DFT results

| compound | space group | case | theory | incompressibility [GPa] | measured |
|---|---|---|---|---|---|
| Tl2I4O3 | Cm | spin-paired calculation | r2SCAN+rVV10 | 17 | - |
| sodium lutetium tetrafluoride | I4/mcm | - | DFT (r2SCAN) | 73 | - |
| La2PtO2 | P-3m1 | - | DFT (r2SCAN) | 101 | - |
| delafossite CuRhO2 | R-3m | - | DFT (r2SCAN) | 184 | - |
| Th6Si5Te3 | R-3m | - | DFT (r2SCAN) | 83 | - |
| Ho3SbO3 | C2/m | - | DFT (r2SCAN) | 113 | - |
| BaBeAlI7 | P1 | - | r2SCAN+rVV10 | 11 | - |
| Th3OsRhSb3 | P3m1 | - | DFT (r2SCAN) | 96 | - |
| Mg2Rh5SiB2 | P4/mbm | - | DFT (r2SCAN) | 219 | - |
| alpha-PbO2-type stannic oxide | Pbcn | - | DFT (r2SCAN) | 200 | bulk modulus = 199 GPa (powder, X-ray diffraction in a diamond anvil cell) |
| CaIn4P4 | P-3m1 | - | DFT (r2SCAN) | 62 | - |
| LiYSe2 | P3m1 | - | r2SCAN+rVV10 | 42 | - |